formula  symmetry  method  remark  result  measured
KFePO4  P21/c  r²SCAN+U  -  electron density of states mass 2.8 m_e; effective density of conduction states at 300 K 1.2e+20 per cm³; distance to the next conduction band of its spin 0.00 eV; distance to the conduction bottom of the other spin 0.08 eV; hole density of states mass 12 m_e; effective density of valence states at 300 K 1e+21 per cm³  -
CsTlPb2Br6  R3  r²SCAN shifted to the HSE06 gap + spin-orbit coupling  -  refractive index at 589 nm (across c) 2.43; refractive index at 589 nm (along c) 2.38  -
YbIn2P2  R-3m, rhombohedral  r2SCAN  -  plasma frequency 0.81 eV; rms Fermi velocity 3.33 ×10⁵ m/s; resistivity times mean free path 270 ×10⁻¹⁶ Ω m²; lowest plasma frequency 0.69 eV; highest plasma frequency 1.02 eV; resistivity times mean free path along best axis 178 ×10⁻¹⁶ Ω m²  -
ZnMnCr4Te8  F-43m, cubic  r²SCAN+rVV10  -  other spins edge below the valence band top 0.59 eV; other spins edge above the conduction band bottom 0.12 eV  -
MoRu  C2/m  r2SCAN  -  volume 14.6 Å³ per atom  -
Rb2KZnF6  I4/m, tetragonal  r2SCAN  -  volume 17.1 Å³ per atom  -
C9H10N4S2  P-1  r²SCAN+rVV10  -  distance to the next valence band 0.08 eV  -
Sr2In3PaSe6  C2/m, monoclinic  HSE06  -  calculated band gap 1.71 eV  -
PaRu3  Pm-3m  r2SCAN  -  permittivity at 633 nm (ε1) -14; permittivity at 633 nm (ε2) 25  -
Na2GeOSe2  Cmc2_1, orthorhombic  r2SCAN  -  mean electron effective mass 0.38 electron masses  -
CaLa3Co  Pm-3m, cubic  r2SCAN  -  nearest neighbours (La–Co) 2.79 Å; nearest neighbours (Ca–La) 3.95 Å  -
MgHfPd  P4/nmm  r2SCAN  metallic, and in good metals electrons carry most of the heat  bulk over shear modulus 1.99; longitudinal sound speed 4.06 km/s; transverse sound speed 2.23 km/s; mean sound speed 2.49 km/s; Debye temperature 280 K; minimum lattice thermal conductivity 0.68 W/(m K)  -
Au3In2Ga  Cmcm, orthorhombic  r2SCAN  -  electrons per atom (filled shells, Au 5d) 9.6; band centre from the Fermi level (filled shells, Au 5d) -5.08 eV; electrons per atom (filled shells, In 5s) 1.3; band centre from the Fermi level (filled shells, In 5s) -5.39 eV; electrons per atom (filled shells, In 5p) 2.0; band centre from the Fermi level (filled shells, In 5p) -3.61 eV  -
Na4Ge2Te5  P-1, triclinic  r²SCAN+rVV10  -  volume 30.5 Å³ per atom  volume = 31.18 Å³/atom (diffraction)
Ce4N2S3  C2/m, monoclinic  r2SCAN  -  resistivity times mean free path along worst axis 209 ×10⁻¹⁶ Ω m²; spin polarisation of current -23 %  -
Cs2LiGaP2  Ibam, orthorhombic  r²SCAN+rVV10 shifted to the HSE06 gap  -  refractive index at 589 nm (along a) 2.88; refractive index at 589 nm (along b) 2.74; refractive index at 589 nm (along c) 3.04  -